First-principles data

W4Mo [Fmmm], -1.5% biaxial strain in the (100) plane / GGA-PBE / unit-cell parameter a 3.220 Å / b 4.433 Å / unit-cell parameter c 22.16 Å / crystallographic density D_x 17.45 g/cm³ / average nearest-neighbour interatomic distance 2.736 Å / minimum first-shell coordination distance d_min of W 2.733 Å
Th₂P₂SeS [P2₁/m], at 1 GPa / r²SCAN / unit-cell parameter a 8.099 Å / b 4.019 Å / unit-cell parameter c 8.249 Å / crystallographic density D_x 7.879 g/cm³ / average nearest-neighbour interatomic distance 2.852 Å / minimum first-shell coordination distance d_min of P 2.615 Å
HfWN [P31m], +0.8% biaxial strain in the (11-20) plane / r²SCAN / unit-cell parameter a 5.326 Å / unit-cell parameter c 5.009 Å / crystallographic density D_x 15.34 g/cm³ / average nearest-neighbour interatomic distance 2.134 Å / minimum first-shell coordination distance d_min of N 2.069 Å / longest N–neighbour distance in the first coordination sphere 2.239 Å
Co₃Ag₃Sn₂ [P4mm], at 10 GPa / GGA-PBE / unit-cell parameter a 3.084 Å / unit-cell parameter c 12.53 Å / crystallographic density D_x 10.28 g/cm³ / average nearest-neighbour interatomic distance 2.634 Å / avg. 1NN shell distance (Co site) 2.780 Å
B11 TiCu, +0.75% uniaxial strain along [110] / r²SCAN / unit-cell parameter a 3.117 Å / unit-cell parameter c 5.848 Å / crystallographic density D_x 6.514 g/cm³ / average nearest-neighbour interatomic distance 2.580 Å / minimum first-shell coordination distance d_min of Ti 2.622 Å / longest Ti–neighbour distance in the first coordination sphere 3.140 Å [experiment: unstrained TiCu (γ, tetragonal, P4/nmm): a = 3.108, c = 5.887 Å; unstrained TiCu (amorphous): density = 6.25 g/cm³]
Al8As7Sb [Pm], -1% biaxial strain in the (001) plane / GGA-PBEsol / unit-cell parameter a 9.573 Å / b 4.011 Å / unit-cell parameter c 9.752 Å / crystallographic density D_x 3.828 g/cm³ / average nearest-neighbour interatomic distance 2.459 Å / minimum first-shell coordination distance d_min of Sb 2.590 Å
Sn₂GeSi₂ [Imm2], +1.2% uniaxial strain along [100] / r²SCAN / unit-cell parameter a 4.202 Å / b 4.203 Å / unit-cell parameter c 29.79 Å / crystallographic density D_x 4.625 g/cm³ / average nearest-neighbour interatomic distance 2.519 Å / minimum first-shell coordination distance d_min of Sn 2.587 Å
NbMo₃S₈ [P-6m2], +1.5% uniaxial strain along [0001] / PBE+D3(BJ) / unit-cell parameter a 3.184 Å / unit-cell parameter c 24.33 Å / crystallographic density D_x 4.954 g/cm³ / average nearest-neighbour interatomic distance 2.416 Å / minimum first-shell coordination distance d_min of S 2.407 Å / longest S–neighbour distance in the first coordination sphere 2.443 Å
ScCoAl [Amm2] / GGA-PBE / unit-cell parameter a 8.133 Å / b 5.188 Å / unit-cell parameter c 8.817 Å
SnO [Pmn2₁] / r2SCAN+rVV10 / unit-cell parameter a 3.304 Å / b 5.765 Å / crystallographic density D_x 5.880 g/cm³ / average nearest-neighbour interatomic distance 2.118 Å / minimum first-shell coordination distance d_min of Sn 2.118 Å / longest Sn–neighbour distance in the first coordination sphere 2.127 Å [experiment: SnO (tP4, P4/nmm): density = 6.45 g/cm³]
TiO2 [P42/nmc], at 4 GPa / GGA-PBEsol / unit-cell parameter a 3.351 Å / unit-cell parameter c 5.043 Å / crystallographic density D_x 4.684 g/cm³ / average nearest-neighbour interatomic distance 1.889 Å [experiment: TiO2 (rutile, P42/mnm) at ambient pressure: density = 4.25 g/cm³ (from X-ray cell)]
VGa₃ [Pm-3n], at 20 GPa / GGA-PBEsol (remark: not the ground state; doubtful) / unit-cell parameter a 4.752 Å / average nearest-neighbour interatomic distance 2.446 Å / minimum first-shell coordination distance d_min of Ga 2.376 Å / longest Ga–neighbour distance in the first coordination sphere 2.910 Å / ΔV/V -14.39 %
Cu₂AsCl [P3m1], +1% biaxial strain in the (0001) plane / GGA-PBEsol / unit-cell parameter a 3.354 Å / unit-cell parameter c 6.880 Å / crystallographic density D_x 5.883 g/cm³ / average nearest-neighbour interatomic distance 2.354 Å / minimum first-shell coordination distance d_min of Cl 2.245 Å / longest Cl–neighbour distance in the first coordination sphere 2.473 Å
TiNbSi₂ [Cmmm] / GGA-PBEsol / unit-cell parameter a 3.535 Å / b 4.484 Å / unit-cell parameter c 7.509 Å / crystallographic density D_x 5.495 g/cm³ / average nearest-neighbour interatomic distance 2.560 Å / minimum first-shell coordination distance d_min of Si 2.541 Å
Al4Te2SeS [P3m1], +1.6% biaxial strain in the (0001) plane / PBE+D3(BJ) / unit-cell parameter a 3.921 Å / unit-cell parameter c 16.27 Å / crystallographic density D_x 3.634 g/cm³ / average nearest-neighbour interatomic distance 2.530 Å / minimum first-shell coordination distance d_min of Se 2.509 Å / longest Se–neighbour distance in the first coordination sphere 2.509 Å
C54 TiGe₂ [Fddd] / GGA-PBEsol / unit-cell parameter a 5.002 Å / b 8.524 Å / unit-cell parameter c 8.727 Å / crystallographic density D_x 6.894 g/cm³ / average nearest-neighbour interatomic distance 2.607 Å [experiment: a = 8.611, b = 5.031, c = 8.789 Å (powder XRD, on the paper's own axes), density = 6.69 g/cm³ (TiSi2 type, X-ray)]
WSSe [P3m1], -0.75% uniaxial strain along [11-20] / PBE+D3(BJ) / unit-cell parameter a 3.213 Å / unit-cell parameter c 24.95 Å / crystallographic density D_x 8.821 g/cm³ / average nearest-neighbour interatomic distance 2.459 Å / minimum first-shell coordination distance d_min of W 2.408 Å / longest W–neighbour distance in the first coordination sphere 2.534 Å
Ge₂SSe₃ [C2] / GGA-PBE / unit-cell parameter a 11.10 Å / b 6.066 Å / unit-cell parameter c 5.943 Å / crystallographic density D_x 4.012 g/cm³ / average nearest-neighbour interatomic distance 2.330 Å / β (conventional cell) 121.0 degrees
InB₂N₃ [Fmm2] / rev-vdW-DF2 / unit-cell parameter a 6.316 Å / b 8.512 Å / unit-cell parameter c 4.898 Å / crystallographic density D_x 4.501 g/cm³ / average nearest-neighbour interatomic distance 1.565 Å
Sb₄S₃Te₃ [C2/m], +0.75% biaxial strain in the (100) plane / PBE+D3(BJ) / unit-cell parameter a 20.00 Å / b 4.103 Å / unit-cell parameter c 6.957 Å / crystallographic density D_x 5.640 g/cm³ / average nearest-neighbour interatomic distance 2.776 Å / minimum first-shell coordination distance d_min of Sb 2.603 Å
Mn2AlSb [P21], +0.8% biaxial strain in the (100) plane / GGA-PBE / unit-cell parameter a 4.908 Å / b 5.032 Å / unit-cell parameter c 4.983 Å / crystallographic density D_x 6.979 g/cm³ / average nearest-neighbour interatomic distance 2.541 Å / minimum first-shell coordination distance d_min of Mn 2.517 Å
InGaAlN₃ [Cm], -1.5% biaxial strain in the (001) plane / GGA-PBEsol / unit-cell parameter a 11.93 Å / b 3.215 Å / unit-cell parameter c 7.877 Å / crystallographic density D_x 5.772 g/cm³ / average nearest-neighbour interatomic distance 1.933 Å / minimum first-shell coordination distance d_min of N 1.858 Å
MoReTe₄ [P-6m2], at 6 GPa / rVV10 / unit-cell parameter a 3.527 Å / unit-cell parameter c 13.28 Å / crystallographic density D_x 9.197 g/cm³ / average nearest-neighbour interatomic distance 2.721 Å / minimum first-shell coordination distance d_min of Te 2.707 Å / longest Te–neighbour distance in the first coordination sphere 2.735 Å
GeSiC₂ [P-6m2] / rev-vdW-DF2 / unit-cell parameter a 3.168 Å / unit-cell parameter c 6.932 Å / crystallographic density D_x 3.438 g/cm³ / average nearest-neighbour interatomic distance 1.829 Å